Within LAK, tetragonal Rb₂CaCl₂I₂ (#139) (pressurized to 3 GPa) is found to have a volume of 34.1 Å³ per atom.

Experimentally, HgSO4 (Pmn21) has a volume of 12.65 Å³/atom (diffraction). orthorhombic mercury(II) sulfate (HgSO₄) (#31) was studied in DFT-LDA, where its volume equals 12.2 Å³ per atom.

monoclinic scandium orthoarsenate (ScAsO₄) (#14) was studied in DFT (r2SCAN), where its electron effective mass equals 0.53 electron masses.

Within HISS+SOC, orthorhombic Sc₄PdAg (#65) is found to have a density of states within about 0.2 eV of the Fermi level of 0.642 states/eV per atom.

Within HISS, Sc2Sn (P63/mmc) (on the lattice of Ti2Sn) is found to have a density of states within about 0.2 eV of the Fermi level of 0.848 states/eV per atom.

triclinic K₆B₂Sb₃As (#1) was studied in DFT (PBEsol), where its static dielectric constant equals 10.6.

Within vdW-DF2, orthorhombic ZrTiIr (#74) (remark: doubtful: it includes the strain energy of another functional's geometry) is found to have a formation energy of -0.75 eV per atom.

CrB-type vanadium monoboride was studied in DFT (r2SCAN), where its transverse speed of sound in a polycrystal equals 6.569 km/s and its elastic Debye temperature equals 1035 K.

Within DFT (r2SCAN), WMoRu2 (Pmmm) is found to have a density of states within about 0.2 eV of the Fermi level of 0.997 states/eV per atom, a mean Fermi velocity of 5.130 10⁵ m/s, a Drude plasma energy (mean over directions) of 8.697 eV and a resistivity times mean free path, ρλ (mean over directions) of 4.506 10⁻¹⁶ Ω m².

trigonal K₂GeH₆ (#164) was studied in DFT (r2SCAN), where its hole mass (harmonic mean over directions) equals 0.800 m_e.

Within r²SCAN+rVV10, monoclinic FrAlS₂ (#15) is found to have a computed band gap of 3.81 eV.

rhombohedral ordered Sr₀.₅Ca₀.₅CO₃ (#148) was studied in DFT (r2SCAN), where its electron effective mass equals 1.62 electron masses.

Within PET-OMat-S (machine-learned potential), monoclinic NaAgAu₂Se₂ (#12) is found to have a volume of 28.5 Å³ per atom.

tetragonal TaPt (#129) was studied in LAK, where its formation energy equals -0.73 eV per atom.

Rb2CdF4 (I4/mmm) (+1.6% biaxial strain in the (001) plane) was studied in HSEsol, where its computed smallest direct gap equals 6.843 eV.

Within BLYP, rutile niobium(IV) oxide (pressurized to 2.5 GPa) is found to have a density of states within about 0.2 eV of the Fermi level of 0.567 states/eV per atom.

cubic Hf₃TaN (#221) was studied in MS0, where its formation energy equals -0.70 eV per atom.

tetragonal Pd₂AgZn (#123) was studied in HSE03, where its computed band gap equals 0.00 eV.

Within hybrid DFT (HSE06), Pb4STe3 (C2/m) is found to have a computed smallest direct gap of 1.139 eV.

Experimentally, Cu (Fm-3m) has a volume of 11.79 Å³/atom (293 K, diffraction). dhcp copper was studied in LAK, where its volume equals 12.2 Å³ per atom.

Within hybrid DFT (HSE06), tetragonal YZrIr₂Al (#119) (under uniaxial strain of +2.4% in the [001] direction) is found to have a lowest optical phonon at the zone centre (negative if imaginary) of 89.01 cm⁻¹.

ScZnRhO4 (Imma) (+1.5% biaxial strain in the (100) plane, other dimensions held) was studied in DFT (PBEsol) (remark: without LO-TO splitting), where its highest zone-center phonon equals 612 cm⁻¹.

Sr2SSe (R3m) was studied in DFT (r2SCAN), where its volume equals 29.5 Å³ per atom.

When unstrained Ca2V2O7 (P-1) is measured, the band gap is 2.67 eV (powder, UV-visible absorption edge). Within Hartree-Fock, triclinic calcium pyrovanadate (Ca₂V₂O₇) (#2) (under uniaxial strain of +1.5% in the [010] direction) is found to have a computed band gap of 13.40 eV.

Measurements on NaHSe (II, R-3m) find a formation enthalpy of -27.8 kcal/mol. rhombohedral sodium hydroselenide (NaHSe) (#160) was studied in PET-OMAD-S (machine-learned potential), where its formation energy equals -0.59 eV per atom.

rhombohedral NaLi₂BiCl₆ (#146) was studied in hybrid DFT (HSE06), where its density equals 3.161 g/cm³, its mean distance to the nearest neighbour equals 2.543 Å, its lattice constant a equals 6.751 Å, its lattice constant c equals 18.31 Å and its mean distance from the Cl site to its 4 nearest neighbours equals 2.714 Å.

Sn5Ge4Si (Imm2) (at 2 GPa) was studied in DFT (r2SCAN), where its lowest optical phonon at the zone centre (negative if imaginary) equals 35.83 cm⁻¹.

tetragonal CaAg₂Ge₂ (#139) was studied in DFT-LDA, where its density of states within about 0.2 eV of the Fermi level equals 0.301 states/eV per atom.

Within N12, trigonal NaTlS (#156) is found to have a static dielectric constant of 12.0.

rhombohedral Ra₂AsI (#166) (under uniaxial strain of -2% in the [112̄0] direction) was studied in DFT (PBEsol), where its computed smallest direct gap equals 1.057 eV.

tetragonal Co₂Ni₃Ag (#123) (-1.5% (001) biaxial strain) was studied in DFT (r2SCAN), where its magnetic moment equals 0.99 μB per atom.

orthorhombic La₂Au₃Cu (#25) was studied in MACE-MPA-0 (machine-learned potential), where its bulk modulus equals 73 GPa.